[r²SCAN+rVV10] hydrogen iodide (HI) in C2/c, #15: electron effective mass for density of states calculations = 0.71 mₑ, effective DOS N_c (T = 300 K) = 1.5e+19 per cm³, CB1–CB2 separation = 0.53 eV, hole effective mass m_p* = 1.1 mₑ, hole density-of-states effective mass = 1.4 mₑ, effective density of states at the valence band edge at 300 K = 4.3e+19 per cm³
[r²SCAN+rVV10 shifted to the HSE06 gap] Pa3TeBr7 in P3m1, #156: RI (long-wavelength limit) = 3.11, electronic part of the relative permittivity (ε_el) = 9.68, refractive index n (λ = 589 nm) = 1.74, birefringence in the long-wavelength limit = 1.110, optical anisotropy Δn (589 nm) = 0.443, direct absorption edge (α = 1 μm⁻¹) = 0.67 eV
[r2SCAN] Li3ScRh2O6 in C2/m, #12: formation enthalpy = -2.03 eV atom⁻¹
[r²SCAN+rVV10] Sr8AgBi5 in I-4, #82: E above hull = 19 meV/atom, cohesive energy per atom = 3.26 eV atom⁻¹, volumetric mass density = 6.00 g/cm3, heat of formation with spin-orbit effects included = -0.992 eV atom⁻¹
[r2SCAN] La4CuAg in P4/mmm, #123: perceptual lightness L* = 82, colour parameter a* = 1, CIELAB yellow-blue coordinate b* = 4, chroma C* = 4
[r2SCAN] MgNbRuIr in F-43m, #216: elastic constant C11 = 375 GPa, elastic constant C12 = 144 GPa, elastic constant C44 = 118 GPa
[r2SCAN] HfCr2 in Fd-3m: V_zz at the Hf nucleus = 4.69 ×10²¹ V/m², asymmetry parameter η of the Hf EFG tensor = 0.78, magnitude of the Hf quadrupole coupling constant = 383 MHz, max. NQR freq. (Hf) = 76.6 MHz, V_zz at the Cr nucleus = -1.51 ×10²¹ V/m², asymmetry parameter η of the Cr EFG tensor = 0.83
[HSE06] gallium sesquisulfide (Ga2S3) in R-3m, #166: computed minimum direct band gap = 1.44 eV, bandgap calculated with spin–orbit coupling (SOC) = 1.01 eV [experimental value: Ga2S3 (monoclinic, Cc): band gap 3.05 eV (single crystal, 300 K, thermoreflectance); Ga2S3 (α, monoclinic, Cc): optical gap 3.44 eV]
[r2SCAN] PdTi6S12 in C2/m, #12: g(E_F) = 0.22 per eV per atom
[r²SCAN+U] Sr2Co2O5 in P1: net spin moment = 0.11 Bohr magnetons per atom
[r²SCAN+SOC] ZnAl2Se2S2 in C2, #5: r²SCAN bandgap including SOC = 3.00 eV
[r2SCAN] HfZr in C2/m: Re(ε) at 633 nm = -0.79, optical dielectric constant (imaginary part, 633 nm) = 31
[r²SCAN+rVV10] C14H23NOSi in P-1: G-modulus = 4.7 GPa, Young modulus = 12.0 GPa, Poisson ratio (ν) = 0.28, volumetric mass density = 1.24 g/cm3, bulk modulus of elasticity = 8.9 GPa, universal elastic anisotropy index = 1.3
[r2SCAN] Sr3IrO6 in R-3: effective hole mass parallel to the ab plane = 5.4 mₑ, hole effective mass along [001] = 5.3 mₑ
[r2SCAN] AuZn4Ga in Imma: mean Au Bader volume = 21.2 Å3, mean Zn Bader volume = 13.7 Å3, mean Ga Bader volume = 16.9 Å3
[r²SCAN+U] Cs2MnZr3O8 in R3m, #160: effective hole mass parallel to the ab plane = 4.2 mₑ